Simulation summary

tetragonal LaNiGe (I4_1md) / HSE06 / heat of formation -0.8 eV/atom
trigonal BiSCl (P3m1) / rVV10 / heat of formation -0.8 eV/atom; vs observed: BiSCl (Pnma): formation enthalpy -207.5 kJ/mol, or -0.7169 eV/atom (powder, 298 K, decomposition pressure measurements)
rhombohedral Sc2In2O (R-3m) / MACE-MPA-0 (machine-learned potential) / heat of formation -1.3 eV/atom
hexagonal ZrNbRuC (P6_3mc) / PBEsol / heat of formation -0.4 eV/atom
TiIn3 (I4/mmm) / r2SCAN / heat of formation -0.1 eV/atom
cubic Y6InBiO2 (Fm-3m) / AM05 (remark: doubtful: it includes the strain energy of another functional's geometry) / heat of formation -1.4 eV/atom
monoclinic ordered AuAlS0.5Se1.5 (C2) / r2SCAN+D3(BJ)-ATM (remark: doubtful: it includes the strain energy of another functional's geometry) / heat of formation -0.6 eV/atom
Ca2P2O7 (C2/m) / r2SCAN / heat of formation -3.0 eV/atom; vs observed: Ca2P2O7 (phase not stated): formation enthalpy -3333.4 kJ/mol (298 K)
weberite Sr2Sb2O7 / TM / heat of formation -2.3 eV/atom
tetragonal B5N4Sb (I-4) / LDA / heat of formation -0.4 eV/atom
Hg3ZnS3Te (Pm) / rMS-RPBEl / heat of formation -0.2 eV/atom
monoclinic ScIn2Te2S2 (Cm) / HSE06 / heat of formation -0.9 eV/atom
tetragonal CaZr2Pd2 (I4/mmm) / r2SCAN / heat of formation -0.4 eV/atom
orthorhombic Ti2MoAl (Ama2) / r2SCAN+SOC / heat of formation -0.3 eV/atom
orthorhombic ordered Hf0.5Zr0.5B2 (Pmma), 2:2 superlattice / BEEF-vdW / heat of formation -1.0 eV/atom
tetragonal Y2IrCuC (P4/mmm) / LDA / heat of formation -0.4 eV/atom
orthorhombic Cu2PbSe2Te (Imm2) / PBEsol / heat of formation -0.1 eV/atom
monoclinic SbBiTeSe2 (Cm) / HSE06+D3(BJ) (remark: doubtful: it includes the strain energy of another functional's geometry) / heat of formation -0.3 eV/atom
spinel Ge3N4 / LDA (remark: doubtful: it includes the strain energy of another functional's geometry) / heat of formation -0.4 eV/atom; vs observed: Ge3N4 (phase not stated): formation enthalpy -15.1 kcal/mol (298 K)
trigonal Rb2TeO3 (P321) / r2SCAN+D3(BJ) / heat of formation -1.6 eV/atom
trigonal Cd3Zn3S4Se2 (P3m1) / LDA / heat of formation -0.7 eV/atom
Sr2N2H (C2/c) / r2SCAN+D4 (remark: doubtful: it includes the strain energy of another functional's geometry) / heat of formation -0.7 eV/atom
orthorhombic FeSbS (Pmn2_1) / PBEsol / heat of formation -0.4 eV/atom
monoclinic Ba3Be2As4 (C2/m) / PET-MAD-S 1.6 (machine-learned potential) / heat of formation -1.0 eV/atom
monoclinic ordered Si0.25Ge0.75C (Pm) / HSE06 / heat of formation 0.9 eV/atom
cubic V6IrNi (Pm-3) / PBEsol / heat of formation -0.3 eV/atom
MgK2ZnH6 (Fm-3m) / PBEsol / heat of formation -0.2 eV/atom
cubic TiNi2Si (Fm-3m) / RPA@r2SCAN / heat of formation -0.5 eV/atom
trigonal NaKZnS2 (P3m1) / PBEsol / heat of formation -0.6 eV/atom
Mo2PtB2 (Immm) / optPBE-vdW (remark: doubtful: it includes the strain energy of another functional's geometry) / heat of formation -0.3 eV/atom
La2Zr2BiPb (Imma) / r2SCAN+SOC (remark: doubtful: it includes the strain energy of another functional's geometry) / heat of formation -0.6 eV/atom
hexagonal Ba5PbSr2Ta4O18 (P-6) / r2SCAN / heat of formation -3.1 eV/atom